Calculated properties

Crystal & Symmetry & System & Method & Remark & Result & expt. \\
\hline
Ag1 Cu1 Na2 O4 & Amm2 & under biaxial strain of +0.5% in the (100) plane & DFT-PBE & - & strain energy 0.083 meV atom⁻¹; mean in-plane stress (negative in compression) 0.426 GPa & - \\
Er2 Fe11 Ni6 & R-3m & - & DFT-PBE & - & atomic volume 13 A^3/atom & - \\
Cd1 Cl2 & Pnnm & - & DFT-PBEsol & - & Voigt–Reuss–Hill shear modulus 13.55 GPa; Young's modulus (Voigt–Reuss–Hill average) 35.81 GPa; VRH Poisson's ratio 0.322; transverse sound velocity vt of the polycrystalline aggregate 1.805 km s⁻¹; elastic-constant Debye temperature TD 207.5 K & - \\
elpasolite-type Rb2NaAlF6 & - & - & DFT-PBEsol & - & theoretical VBM–CBM gap 6.9 eV & - \\
K4Cl3Br & Pmmm & +2.4% biaxial strain in the (010) plane, other dimensions held & WC & - & theoretical VBM–CBM gap 4.6 eV & - \\
Hf1 O8 Ti1 Zr2 & C222 & under biaxial strain of -3% in the (001) plane & DFT-PBEsol & - & effective mass of electrons 0.76 m0 & - \\
As2 Ga1 In2 P5 & R3m & - & DFT-PBEsol & - & density of states N(E) averaged over approximately EF ± 0.2 eV 0.114 states/eV per atom & - \\
Ge1 S2 & - & free-standing 2D crystal, isotropic in-plane strain of +0.8% & DFT-PBEsol & - & theoretical VBM–CBM gap 1.4 eV & - \\
Ag1 Au2 Pt1 & P-6m2 & - & DFT (LDA) & - & density of states N(E) averaged over approximately EF ± 0.2 eV 0.340 states/eV per atom & - \\
Mg1 O6 Si2 Zn1 & R3 & - & DFT-r2SCAN & - & C13 86.54 GPa; C33 347.3 GPa; C44 71.57 GPa; VRH Poisson's ratio 0.278; longitudinal sound velocity vl (polycrystalline) 8.887 km s⁻¹; transverse sound velocity vt of the polycrystalline aggregate 4.929 km s⁻¹ & - \\
As4 Sb1 Ta1 Zn2 & Pmm2 & - & DFT-PBEsol & without LO-TO splitting & highest phonon wavenumber at q = 0 (without LO–TO splitting) 270 1/cm & - \\
N8 Si3 Zr3 & R3 & under biaxial strain of +1.2% in the (0001) plane & DFT-PBEsol & - & effective mass of electrons 0.98 m0 & - \\
Al1 In2 O6 Y1 & R3 & ε_[0001] = +0.8%, uniaxial & DFT-r2SCAN & - & effective mass of electrons 0.33 m0 & - \\
Ca1 O6 Sn2 Sr1 & Amm2 & - & rigid-ion Morse (force field) & without LO-TO splitting & highest phonon wavenumber at q = 0 (without LO–TO splitting) 781 1/cm & - \\
cuprite-type Ag2O & - & - & DFT-PBEsol & - & atomic volume 17 A^3/atom & volume = 17.50 Å³/atom (diffraction) \\
MnB2 & P6/mmm & - & optB88-vdW & not the ground state & total magnetic moment per atom 0.6 Bohr magnetons per atom & saturation moment per atom = 0.0833 μB (AlB2 type, bulk magnetic measurements) \\
Ca1 O6 Sr1 Ti2 & P4/mmm & at 1.5 gigapascals & DFT-PBE & doubtful & harmonic mean of the directional hole effective masses 1.167 m0 & - \\
B1 Ir4 Mn5 Pd11 & P4/mmm & - & DFT-PBE & - & unit cell dimension a 3.985 Å; lattice parameter c 19.31 Å & - \\
B20 RuGe & P213 & +1.5% biaxial strain in the (001) plane & mBJ & doubtful: the gap is so narrow that the bands may be crossed or inverted & theoretical VBM–CBM gap 0.1 eV & unstrained RuGe (B20 cubic, P213): band gap = 0.15 eV (ceramic, electrical resistivity) \\
C1 N1 Zr2 & Imma & - & PET-MAD-S 1.6 (machine-learned potential) & - & formation energy -1.6 eV/atom & - \\
Mg1 Zn2 & Fd-3m & same cell size and shape as MgCu2 & DFT-PBEsol & without LO-TO splitting & highest phonon wavenumber at q = 0 (without LO–TO splitting) 358 1/cm & - \\
Al1 In1 O6 Sc2 & R3 & (0001) plane strained biaxially by +2%, remaining dimensions unchanged & DFT-PBEsol & doubtful & harmonic mean of the directional hole effective masses 1.728 m0 & - \\
Ge1 O2 & Fddd & - & DFT-PBEsol & - & harmonic mean of the directional hole effective masses 2.422 m0 & - \\
Fe1 Mn1 Pd6 & P4/mmm & under biaxial strain of -0.75% in the (001) plane & PET-OMat-S (machine-learned potential) & - & atomic volume 15 A^3/atom & - \\
ordered Cd0.5Hg0.5Se & P3m1 & - & PET-OMAD-S (machine-learned potential) & without LO-TO splitting & highest phonon wavenumber at q = 0 (without LO–TO splitting) 180 1/cm & - \\
Br2 Co1 S2 W1 & - & free-standing 2D crystal & revPBE & doubtful & total magnetic moment per atom 0.3 Bohr magnetons per atom & - \\
As4 Ru1 & P21/c & - & PET-MAD-S 1.6 (machine-learned potential) & - & atomic volume 19 A^3/atom & - \\
Ba1 O6 Sc2 Sn1 & P4/mmm & - & DFT-PBE & - & theoretical VBM–CBM gap 0.0 eV & - \\
Ti1 W1 & Cmmm & under biaxial strain of -2% in the (001) plane & DFT-PBE & without LO-TO splitting & highest phonon wavenumber at q = 0 (without LO–TO splitting) 239 1/cm & - \\
Bi3 Ge1 Sb1 Te7 & P3m1 & at 2 gigapascals & DFT (LDA) & doubtful: the gap is so narrow that the bands may be inverted & effective mass of electrons 0.10 m0 & - \\
Sc2O3 & R-3c & at 2 GPa & DFT-PBEsol & - & unit cell dimension a 5.308 Å; lattice parameter c 14.08 Å; mass density 4.000 g cm⁻³; mean nearest-neighbour distance 2.053 Å; minimum distance from Sc to its nearest neighbors 2.053 Å; first-shell Sc bond distance (max.) 2.180 Å & Sc2O3 (Ia-3) at ambient pressure: density = 3.864 g/cm³ (powder, given as specific gravity) \\
Pt3 Ru5 & P-6m2 & under biaxial strain of +0.8% in the (0001) plane & DFT-PBEsol & - & density of states N(E) averaged over approximately EF ± 0.2 eV 1.118 states/eV per atom; strain energy 3.166 meV atom⁻¹; mean in-plane stress (negative in compression) 4.529 GPa & - \\